At the DFT-PBE level, Al2InScAs4 [I4/mmm] shows a mean density of states in a window of roughly ±0.2 eV centred on E_F of 0.393 states/eV per atom.

At the DFT-PBEsol level, AlYO3 [R-3c] shows a lowest optical-branch frequency at the BZ center (negative for an imaginary mode) of 12.53 cm^-1, a relative permittivity ε_r (electronic contribution, averaged over directions) of 4.278, a directionally averaged long-wavelength refractive index of 2.068 and a birefringence (n_e − n_o) of -0.048. In experiments on AlYO3 (Pnma), the refractive index is 1.97 (mean index) and the size of the birefringence is 0.017 (single crystal, at 589 nm). In experiments on AlYO3 (orthorhombic distorted perovskite (Pbnm), Pnma), the electronic permittivity is 3.677 (single crystal, along a, 300 K, spectroscopic ellipsometry).

According to DFT-PBEsol, rhombohedral Bi [R-3m] (+0.75% biaxial strain in the (0001) plane) (remark: without LO-TO splitting) has a highest phonon wavenumber at q = 0 (without LO–TO splitting) of 97 cm^-1. When unstrained Bi (rhombohedral, R-3m) is measured, the highest zone-centre phonon is 90 cm⁻¹ (single crystal, 300 K, Raman scattering).

At the MACE-MPA-0+D3(BJ) (machine-learned potential) level, ordered AlP0.5As0.5 [P3m1] (-0.75% biaxial strain in the (0001) plane) shows an atomic volume of 21.2 Å³ per atom.

According to DFT-PBEsol, AlGaInN3 [P3m1] (+1.5% biaxial strain in the (0001) plane) has an electron effective mass m* of 0.14 m_0.

At the rigid-ion Morse (force field) level, thortveitite-type Sc2Si2O7 (-1% biaxial strain in the (001) plane) shows an energy difference ΔE with respect to the unstrained lattice of 1.719 meV per atom and a direction-averaged in-plane stress σ_ip (positive for tension) of -2.425 GPa.

At the DFT-PBEsol level, SnSi4Ge5 [I-4m2] (+1% uniaxial strain along [110]) shows a unit cell dimension a of 4.009 Å, a lattice parameter c of 28.18 Å, a ρ of 4.359 g/cm3, a mean nearest-neighbor separation of 2.433 Å, a minimum first-shell coordination distance d_min of Sn of 2.585 Å and a longest center-to-vertex distance in the Sn coordination polyhedron of 2.585 Å.

At the SCAN level, SrAu5 [P6/mmm] shows a formation energy of -0.53 eV/atom.

According to GFN1-xTB (tight binding), InN (-2.4% biaxial strain in the (11-20) plane) has an atomic volume of 17.0 Å³ per atom. In the lab, unstrained InN (P63mc) shows a volume of 15.39 Å³/atom (diffraction).

According to LDA (VWN), PdPt3Mo2 [Pmm2] (+2% biaxial strain in the (001) plane, other dimensions held) has a mean density of states in a window of roughly ±0.2 eV centred on E_F of 0.650 states/eV per atom.

At the HSE03 level, wurtzite BP [P63mc] shows a calculated band gap of 1.61 eV. As measured, BP (sphalerite) has a band gap of 2.1 eV (298 K, approximate).

According to DFT-PBEsol, CdTe (-2% biaxial strain in the (001) plane) has an atomic volume of 33.7 Å³ per atom. Experimentally, unstrained CdTe (F-43m) has a volume of 34.01 Å³/atom (diffraction).

At the PET-OMAD-S (machine-learned potential) level, Bi3Sb [R3m] (+1% biaxial strain in the (0001) plane) shows an atomic volume of 33.5 Å³ per atom.

According to DFT-PBE, ordered Sn0.5Si0.5C [P63mc] has a C13 of 55.24 GPa, a C33 of 397.8 GPa and a C44 of 92.24 GPa.

According to DFT-r2SCAN, NbTi2TaO8 [Pmmm] has a mean density of states in a window of roughly ±0.4 eV centred on E_F of 0.423 states/eV per atom, a spin polarisation in the vicinity of the Fermi level of 56.37 % and a largest atomic spin magnetic moment of 0.479 μ_B.

According to DFT-PBE, MoW2O9 [Cmmm] (+1.2% uniaxial strain along [010]) has a calculated minimum direct band gap of 0.941 eV.

According to DFT-r2SCAN, CuAu-I ordered Ga0.5In0.5As (-0.5% biaxial strain in the (001) plane) has an energy difference ΔE with respect to the unstrained lattice of 0.443 meV per atom and a direction-averaged in-plane stress σ_ip (positive for tension) of -0.494 GPa.

According to DFT (LDA), RbN2 [I4/mmm] (-0.75% biaxial strain in the (100) plane) has an atomic volume of 19.3 Å³ per atom.

According to DFT-r2SCAN, Lu3C2I [P-3m1] (remark: doubtful) has a harmonic mean of the directional hole effective masses of 0.378 m_0.

According to DFT (LDA), CrTi2CN2 [P-3m1] has a net magnetic moment μ of 0.37 μB per atom.

According to PW91, an ultrathin sheet of FeCa2O3Cl (-1% biaxial strain in its plane) has a mean density of states in a window of roughly ±0.2 eV centred on E_F of 0.336 states/eV per atom, a spin polarisation in the vicinity of the Fermi level of -73.24 % and a largest atomic spin magnetic moment of 3.501 μ_B.

According to GW (G0W0@PBE), ZrO2 [P42/nmc] (+1.5% biaxial strain in the (110) plane, other dimensions held) has a calculated band gap of 5.43 eV. In the lab, unstrained ZrO2 (tetragonal, P42/nmc) shows a band gap of 5.8 eV.

At the MACE-MPA-0 (machine-learned potential) level, TiWNi4 [C2/m] (-2% biaxial strain in the (010) plane) shows an energy difference ΔE with respect to the unstrained lattice of 7.682 meV per atom and a direction-averaged in-plane stress σ_ip (positive for tension) of -4.800 GPa.

At the DFT-r2SCAN level, RhHfGe [P-62m] (-2% biaxial strain in the (0001) plane) shows a mean density of states in a window of roughly ±0.2 eV centred on E_F of 0.495 states/eV per atom and a direction-averaged in-plane stress σ_ip (positive for tension) of -5.872 GPa.

According to DFT-r2SCAN, ordered Zr0.5Ti0.5O2 [I-4m2] (+2% biaxial strain in the (001) plane) (remark: without LO-TO splitting) has a highest phonon wavenumber at q = 0 (without LO–TO splitting) of 620 cm^-1. Experiment gives unstrained Zr0.5Ti0.5O2 (zirconium titanate, Zr/Ti disordered, Pbcn) a highest zone-centre phonon of 790 cm⁻¹ (powder, Raman spectroscopy).

At the DFT-PBE level, MnFePtNi [Pmmm] (+1.5% uniaxial strain along [100]) shows a net magnetic moment μ of 1.77 μB per atom.

At the DFT-PBEsol level, In4P2AsSb [Cm] shows a θ_D^el of 243.9 K.

According to optB86b-vdW, TiNaNBr [R3m] (+1.5% biaxial strain in the (0001) plane) (remark: doubtful) has a mean density of states in a window of roughly ±0.2 eV centred on E_F of 0.324 states/eV per atom and a spin polarisation in the vicinity of the Fermi level of 83.96 %.

According to DFT-PBEsol, Ge9Si5 [R3m] (+1.6% biaxial strain in the (0001) plane, other dimensions held) has a calculated minimum direct band gap of 0.297 eV.

According to DFT-PBEsol, Pb3STe2 [I4/mmm] has an atomic volume of 30.9 Å³ per atom.

According to GFN1-xTB (tight binding), Ga5BN6 [R3] has a C44 of 52.96 GPa, an isotropic Poisson ratio (VRH) of 0.275, an estimated Vickers hardness (empirical correlation) of 9.598 GPa, an aggregate compressional wave velocity V_P of 6.171 km/s, a transverse wave speed c_T in a polycrystalline solid of 3.440 km/s and a θ_D^el of 506.3 K.

At the AM05 level, Ru2HfSrGe2 [Pmn21] (-1% uniaxial strain along [010]) shows a mean density of states in a window of roughly ±0.4 eV centred on E_F of 0.600 states/eV per atom.